Q: What does DFT (LDA) give for NaCl-type SnS?
A: The Hill shear modulus is 35.04 GPa, the Young's modulus E in the Hill approximation is 89.30 GPa, the elastic stiffness coefficient c11 is 167.7 GPa, the elastic stiffness coefficient c12 is 15.07 GPa, the elastic stiffness coefficient c44 is 19.54 GPa and the Poisson's ratio from the Hill-averaged bulk and shear moduli is 0.274.
In experiments on SnS (Pnma), the shear modulus is 23.11 GPa (polycrystal, 97% dense, ultrasonic speeds), the Young's modulus is 39.6 GPa (ultrasonic pulse echo) and the Poisson's ratio is 0.37 (ultrasonic pulse echo).

Q: What does PET-OMAD-S (machine-learned potential) give for NbRuAgAl (space group F-43m)?
A: The Hill shear modulus is 16.35 GPa, the Young's modulus E in the Hill approximation is 47.56 GPa, the elastic stiffness coefficient c11 is 179.4 GPa, the elastic stiffness coefficient c12 is 173.7 GPa, the elastic stiffness coefficient c44 is 41.81 GPa and the Poisson's ratio from the Hill-averaged bulk and shear moduli is 0.455.

Q: What does DFT-PBEsol give for ScN (space group No. 186) (same cell size and shape as InN)?
A: The Hill shear modulus is 52.18 GPa, the Young's modulus E in the Hill approximation is 133.6 GPa, the elastic stiffness coefficient c11 is 185.3 GPa, the elastic stiffness coefficient c12 is 79.77 GPa and the elastic stiffness coefficient c13 is 68.29 GPa.

Q: What does PET-OMAD-S (machine-learned potential) give for AlCuCs2Br6 (space group No. 123)?
A: The Hill shear modulus is 15.00 GPa, the Young's modulus E in the Hill approximation is 37.47 GPa, the elastic stiffness coefficient c11 is 54.46 GPa, the elastic stiffness coefficient c12 is 20.69 GPa, the elastic stiffness coefficient c13 is 15.37 GPa and the elastic stiffness coefficient c33 is 27.47 GPa.

Q: What does MACE-MPA-0 (machine-learned potential) give for rock-salt NbN?
A: The Hill shear modulus is 63.73 GPa, the Young's modulus E in the Hill approximation is 179.8 GPa, the elastic stiffness coefficient c11 is 635.3 GPa, the elastic stiffness coefficient c12 is 184.8 GPa and the elastic stiffness coefficient c44 is 17.09 GPa.
When it is measured, the shear modulus is 165 GPa (Voigt average of elastic constants measured by neutron scattering), the Young's modulus is 360 GPa (cubic, 298 K), the C11 is 608 GPa (295 K, neutron scattering), the C12 is 134 GPa (295 K, neutron scattering) and the C44 is 117 GPa (295 K, neutron scattering).

Task: estimate the DFT-PBE result for PbSr2O4 (space group No. 139) (4 GPa).
Answer: Hill shear modulus 53.15 GPa, Young's modulus E in the Hill approximation 137.7 GPa, elastic stiffness coefficient c11 199.7 GPa, elastic stiffness coefficient c12 43.44 GPa and elastic stiffness coefficient c13 76.65 GPa

Task: estimate the PET-OMat-S (machine-learned potential) result for ordered In0.2Ga0.4Al0.4P (space group No. 160).
Answer: Hill shear modulus 43.60 GPa, Young's modulus E in the Hill approximation 109.4 GPa, elastic stiffness coefficient c11 137.9 GPa, elastic stiffness coefficient c12 45.04 GPa, elastic stiffness coefficient c13 36.83 GPa and elastic stiffness coefficient c33 154.6 GPa

Task: estimate the SevenNet-l3i5 (machine-learned potential) result for SnSiO4 (space group Cmmm).
Answer: Hill shear modulus 122.1 GPa, Young's modulus E in the Hill approximation 308.1 GPa, Poisson's ratio from the Hill-averaged bulk and shear moduli 0.262, longitudinal acoustic velocity (polycrystalline average) 8.115 km/s, polycrystalline transverse sound velocity 4.608 km/s and Debye temperature from elastic constants 704.5 K

Task: estimate the DFT (LDA) result for A7 Sb (initialized in the R-3m phase).
Answer: Hill shear modulus 31.42 GPa, Young's modulus E in the Hill approximation 77.34 GPa, elastic stiffness coefficient c11 108.0 GPa, elastic stiffness coefficient c12 29.40 GPa, elastic stiffness coefficient c13 29.57 GPa and elastic stiffness coefficient c33 56.90 GPa
In the lab, it shows a shear modulus of 20 GPa (trigonal), a Young's modulus of 78 GPa (rhombohedral), a C11 of 99 GPa (rhombohedral A7, single crystal), a C12 of 31.4 GPa (trigonal, single crystal, 298 K), a C13 of 29.2 GPa (single crystal, 295 K) and a C33 of 44.8 GPa (trigonal, single crystal, 298 K).

Task: estimate the PET-MAD-S 1.6 (machine-learned potential) result for Sc2AlGaP4 (space group P4/mmm).
Answer: Hill shear modulus 53.22 GPa, Young's modulus E in the Hill approximation 134.3 GPa, elastic stiffness coefficient c11 186.9 GPa, elastic stiffness coefficient c12 59.91 GPa, elastic stiffness coefficient c13 42.84 GPa and elastic stiffness coefficient c33 182.6 GPa

Task: estimate the DFT-r2SCAN result for ordered PbTe0.75Se0.25 (space group No. 160).
Answer: Hill shear modulus 20.74 GPa, Young's modulus E in the Hill approximation 52.09 GPa, elastic stiffness coefficient c11 65.77 GPa, elastic stiffness coefficient c12 18.78 GPa and elastic stiffness coefficient c13 26.60 GPa

Q: What does MACE-MPA-0 (machine-learned potential) give for SnSi11 (space group No. 156)?
A: The Hill shear modulus is 43.00 GPa, the Young's modulus E in the Hill approximation is 109.4 GPa, the elastic stiffness coefficient c11 is 136.4 GPa, the elastic stiffness coefficient c12 is 53.68 GPa, the elastic stiffness coefficient c13 is 39.34 GPa and the elastic stiffness coefficient c33 is 184.3 GPa.

Q: What does DFT-PBE give for MgZnO2 (space group R-3m)?
A: The Hill shear modulus is 74.73 GPa, the Young's modulus E in the Hill approximation is 193.5 GPa and the ΔE (vs. Pmc21 phase) is 47.44 meV per atom.

Task: estimate the PET-OMAD-S (machine-learned potential) result for Sc4YN5 (space group R-3m).
Answer: Hill shear modulus 154.5 GPa, Young's modulus E in the Hill approximation 366.1 GPa, elastic stiffness coefficient c11 396.6 GPa, elastic stiffness coefficient c12 93.61 GPa, elastic stiffness coefficient c13 88.66 GPa and elastic stiffness coefficient c33 406.8 GPa

Q: What does MEAM (force field) give for Ni3Co3Mn2 (space group No. 115)?
A: The Hill shear modulus is 72.18 GPa, the Young's modulus E in the Hill approximation is 191.3 GPa, the elastic stiffness coefficient c11 is 251.4 GPa, the elastic stiffness coefficient c12 is 149.6 GPa, the elastic stiffness coefficient c13 is 147.6 GPa and the elastic stiffness coefficient c33 is 250.3 GPa.

Q: What does PET-OMat-S (machine-learned potential) give for ordered W0.5Mo0.5N (space group No. 156)?
A: The Hill shear modulus is 205.5 GPa, the Young's modulus E in the Hill approximation is 519.7 GPa, the elastic stiffness coefficient c11 is 618.2 GPa, the elastic stiffness coefficient c12 is 252.1 GPa, the elastic stiffness coefficient c13 is 209.7 GPa and the elastic stiffness coefficient c33 is 737.4 GPa.

Q: What does PET-MAD-S 1.6 (machine-learned potential) give for ordered Sn0.5Ge0.5S (space group No. 123)?
A: The Hill shear modulus is 30.26 GPa, the Young's modulus E in the Hill approximation is 76.89 GPa, the elastic stiffness coefficient c11 is 94.60 GPa, the elastic stiffness coefficient c12 is 57.87 GPa, the elastic stiffness coefficient c13 is 15.00 GPa and the elastic stiffness coefficient c33 is 137.9 GPa.

Q: What does PET-MAD-S 1.6 (machine-learned potential) give for NbVLi2O6 (space group No. 146)?
A: The Hill shear modulus is 49.12 GPa, the Young's modulus E in the Hill approximation is 127.2 GPa, the elastic stiffness coefficient c11 is 188.3 GPa, the elastic stiffness coefficient c12 is 55.82 GPa, the elastic stiffness coefficient c13 is 56.47 GPa and the elastic stiffness coefficient c33 is 217.2 GPa.

Task: estimate the SevenNet-l3i5+D3(BJ) (machine-learned potential) result for ordered AlP0.5As0.5 (space group No. 160).
Answer: Hill shear modulus 35.49 GPa, Young's modulus E in the Hill approximation 93.80 GPa, elastic stiffness coefficient c11 148.8 GPa, elastic stiffness coefficient c12 67.37 GPa, elastic stiffness coefficient c13 52.08 GPa and elastic stiffness coefficient c33 147.5 GPa

Q: What does PET-MAD-S 1.6 (machine-learned potential) give for WTa3C2 (space group No. 164) (P-3m1 ordering, 25% unlike pairs)?
A: The Hill shear modulus is 128.0 GPa, the Young's modulus E in the Hill approximation is 330.9 GPa, the highest Γ-point phonon frequency of the simulation cell is 649.3 cm⁻¹, the energy relative to the P3m1 ordering is -0.107 meV per atom, the Poisson's ratio from the Hill-averaged bulk and shear moduli is 0.292 and the longitudinal acoustic velocity (polycrystalline average) is 5.311 km/s.

Q: What does PET-OMat-S (machine-learned potential) give for ordered YSc0.5In0.5N2 (space group No. 160)?
A: The Hill shear modulus is 94.06 GPa, the Young's modulus E in the Hill approximation is 236.4 GPa, the elastic stiffness coefficient c11 is 311.7 GPa, the elastic stiffness coefficient c12 is 99.64 GPa, the elastic stiffness coefficient c13 is 81.47 GPa and the elastic stiffness coefficient c33 is 309.1 GPa.

Task: estimate the PET-OMAD-S (machine-learned potential) result for WNbAsP3 (space group No. 8).
Answer: Hill shear modulus 98.95 GPa, Young's modulus E in the Hill approximation 246.6 GPa, Poisson's ratio from the Hill-averaged bulk and shear moduli 0.246, longitudinal acoustic velocity (polycrystalline average) 6.094 km/s, polycrystalline transverse sound velocity 3.537 km/s and Debye temperature from elastic constants 468.1 K

Task: estimate the PET-OMAD-S (machine-learned potential) result for Ga2Ba (space group No. 129).
Answer: Hill shear modulus 14.70 GPa, Young's modulus E in the Hill approximation 36.65 GPa, elastic stiffness coefficient c11 44.07 GPa, elastic stiffness coefficient c12 14.57 GPa, elastic stiffness coefficient c13 16.56 GPa and elastic stiffness coefficient c33 34.38 GPa

Task: estimate the DFT-PBE result for ordered Na0.5Li0.5Cl (space group No. 123).
Answer: Hill shear modulus 16.74 GPa, Young's modulus E in the Hill approximation 41.65 GPa, elastic stiffness coefficient c11 49.18 GPa, elastic stiffness coefficient c12 17.10 GPa and elastic stiffness coefficient c13 15.19 GPa